Within PBEsol, ScAl3N4 (P3m1) (-3% biaxial strain in the (0001) plane) is found to have an energy relative to the unstrained structure of 23.96 meV/atom and an average of the two in-plane principal stresses (tension taken as positive) of -11.81 GPa.
Within r2SCAN, GeCu2O4 (C2/c) ([100] axis strained uniaxially by +2.4%) is found to have a net magnetization of 0.0 μB/atom.
CsRbThSrS4 (P2/m) was studied in PBEsol (remark: doubtful), where its hole effective mass (harmonic mean over directions) equals 0.815 m0.
ordered GaP0.25As0.75 (I-42m) was studied in r2SCAN+D3(BJ), where its computed energy gap equals 1.3 eV. Measurements on GaP0.25As0.75 (alloy, F-43m) find a band gap of 1.72 eV (film, photoluminescence).
Within optPBE-vdW, InSn (P4/mmm) (+1% uniaxial strain along [100]) (remark: doubtful: the k-mesh, or the interpolation on it, may be too coarse) is found to have a lowest optical-branch frequency at the BZ center (negative for an imaginary mode) of 22.94 cm-1.
the ruthenium copper phosphide RuCuP (F-43m) was studied in PET-OMAD-S (machine-learned potential), where its longitudinal sound velocity v_l (polycrystalline) equals 5.922 km s⁻¹, its polycrystalline shear wave velocity equals 2.830 km s⁻¹ and its Debye temperature (elastic) equals 401.4 K.
intermetallic Nb3Ru (Fm-3m) was studied in SOGGA, where its computed energy gap equals 0.0 eV.
the thallium indium bismuth sulfide TlInBi2S4 (R-3m) (superlattice, 1/1 stacking) was studied in PBEsol, where its heat of formation equals -0.4 eV per atom.